First-principles data

crystal, space group, system, method, remark, result, measured
orthorhombic Mn5Si, "Cmmm, #65", -, DFT (LDA), -, electronic density of states near the Fermi level (within about 0.2 eV) 1.273 states/eV per atom; degree of spin polarisation around EF 43.48 %; highest spin magnetic moment among all atomic sites 2.123 μB, -
cubic LiCu3TiTe4, "P-43m, #215", +3% biaxial strain in the (111) plane, DFT-r2SCAN, -, total (electronic + ionic) dielectric constant 10, -
tetragonal Sc2PdCu2, "I4/mmm, #139", -, DFT-r2SCAN, -, B0 115 GPa, -
orthorhombic Sr2SnO4, "Cmce, #64", -, DFT-r2SCAN, -, volume per atom 15 A^3/atom, -
orthorhombic Ta3W4Ti, "Pmm2, #25", -, PET-OMAD-S (machine-learned potential), -, B0 228 GPa, -
tetragonal WPt3Zn2, "P4/mmm, #123", -, DFT-HSE06, -, calculated band-gap energy 0.0 eV, -
tetragonal ordered AlSb0.5As0.5, "P4/mmm, #123", +2.4% uniaxial strain along [110], DFT-r2SCAN, without LO-TO splitting, top zone-centre optical mode 284 cm^-1, -
orthorhombic CuS2, "Pnnm, #58", -, DFT-r2SCAN, -, volume per atom 16 A^3/atom, "CuS2 (P21): volume 15.50 Å³/atom (293 K, diffraction)"
tetragonal ordered SrMg0.5Zn0.5, "P4/mmm, #123", +3.38% shear strain between [100] and [001], DFT-HSE06, without LO-TO splitting, top zone-centre optical mode 166 cm^-1, -
rhombohedral LaPdGaSn, "R3m, #160", -, TASK, -, electronic density of states near the Fermi level (within about 0.2 eV) 0.373 states/eV per atom; average electron speed at the Fermi level 6.691 10⁵ m/s, -
B-type Sc2O3, C2/m, -0.75% uniaxial strain along [001], HISS, -, calculated min. direct gap 6.395 eV, unstrained Sc2O3 (Ia-3): band gap 6.0 eV (approximate)
cubic BaSi2, -, -1.2% biaxial strain in the (001) plane, PET-OMat-S (machine-learned potential), -, wavenumber of the lowest-lying optical phonon at the Brillouin zone centre (negative if imaginary) 61.25 cm^-1, -
monoclinic GaAlInB2N5, "Cm, #8", "-2.4% biaxial strain in the (001) plane, other dimensions held", r²SCAN+D3(BJ), -, calculated min. direct gap 2.522 eV, -
orthorhombic GePb5C2, "Pmm2, #25", -, DFT (LDA), doubtful, electronic density of states near the Fermi level (within about 0.2 eV) 0.321 states/eV per atom, -
rhombohedral Zn2Al3, "R-3m, #166", -, DFT-PBEsol, -, ρλ figure of merit for basal-plane transport 6.152 10⁻¹⁶ Ω m²; ρλ along the c-axis 6.296 10⁻¹⁶ Ω m²; isotropic Poisson ratio (VRH) 0.358; polycrystalline longitudinal elastic wave velocity vl 5.141 km/s; isotropic aggregate VS 2.417 km/s; Debye temperature from elastic wave velocities 325.1 K, -
monoclinic K2CoF2Br2, "C2/m, #12", -, CHGNet 0.3.0 (machine-learned potential), without LO-TO splitting, top zone-centre optical mode 357 cm^-1, -
tetragonal PtCu3Al4, "P4/mmm, #123", -, SOGGA, -, volume per atom 13 A^3/atom, -
monoclinic NbZn, "P2_1/m, #11", -, PET-MAD-S 1.6 (machine-learned potential), -, isotropic shear modulus μ (Hill approximation) 65.93 GPa; VRH Young's modulus 171.5 GPa; isotropic Poisson ratio (VRH) 0.301; polycrystalline longitudinal elastic wave velocity vl 5.322 km/s; isotropic aggregate VS 2.840 km/s; Debye temperature from elastic wave velocities 374.2 K, -
MoRu2Ni, P-6m2, at 6 GPa, DFT-r2SCAN, -, calculated band-gap energy 0.0 eV, -
CaYSb, P4/nmm, -, DFT-r2SCAN, doubtful, intrinsic resistivity at 300 K 78 uOhm cm, -
cinnabar (HgS), P3221, +1.6% biaxial strain in the (11-20) plane, HSE06+D3(BJ), -, wavenumber of the lowest-lying optical phonon at the Brillouin zone centre (negative if imaginary) 32.05 cm^-1, -
monoclinic ordered AlSb0.6As0.4, "Cm, #8", -, DFT-r2SCAN, -, wavenumber of the lowest-lying optical phonon at the Brillouin zone centre (negative if imaginary) 64.28 cm^-1, -
SiGe, Pnnm, -, DFT (LDA), -, volume per atom 21 A^3/atom, -
Mg3Mn3Se4Te2, P3m1, "+3% biaxial strain in the (0001) plane, other dimensions held", DFT-PBEsol, not the ground state, wavenumber of the lowest-lying optical phonon at the Brillouin zone centre (negative if imaginary) 23.52 cm^-1, -